## tetragonal LaAuZn3 in I4mm
DFT (r2SCAN) results
permittivity at 633 nm (ε1): -7.9
permittivity at 633 nm (ε2): 11

## layered LiCoO2 in R-3m
r²SCAN+U results
quadrupole coupling size (Co): 0.434 MHz
highest NQR line (Co): 0.093 MHz
field gradient Vzz (O): -2.50 ×10²¹ V/m²
field gradient's asymmetry (O): 0.00
quadrupole coupling size (O): 1.55 MHz
highest NQR line (O): 0.465 MHz
expt.: quadrupole coupling = 1.47 MHz (for O, for ¹⁷O, at room temperature, by magic-angle-spinning NMR, on a powder)

## PdAg6Au2 in C2/m
DFT (r2SCAN) results
states at the Fermi level: 0.26 per eV per atom

## rhombohedral Ca4MgAl2 in R-3m
DFT (r2SCAN) results
states at the Fermi level: 0.73 per eV per atom

## Ca2Au4Ga3Ge in P-4m2
DFT (r2SCAN) results
interband ε2 (0.5 eV): 74
interband ε2 (0.75 eV): 60
interband ε2 (1 eV): 42
interband ε2 (1.25 eV): 32
interband ε2 (1.5 eV): 24
interband ε2 (2 eV): 13

## monoclinic Fr4AmO4 in C2/m
r²SCAN+rVV10 results
effective density of valence states at 300 K: 1.7e+20 per cm³
distance to the next valence band of its spin: 0.79 eV
distance to the valence top of the other spin: 1.79 eV

## Ti8Nb2CrSb5 in I422
DFT (r2SCAN) results
quadrupole coupling size (Nb): 34.3 MHz
highest NQR line (Nb): 5.68 MHz
field gradient Vzz (Cr): 2.17 ×10²¹ V/m²
field gradient's asymmetry (Cr): 0.00
quadrupole coupling size (Cr): 7.88 MHz
highest NQR line (Cr): 3.94 MHz

## hexagonal Sr3NbN3 in P63/m
DFT (r2SCAN) results
electron mass (in the ab plane): 5.3 m_e
electron mass (along c): 1.5 m_e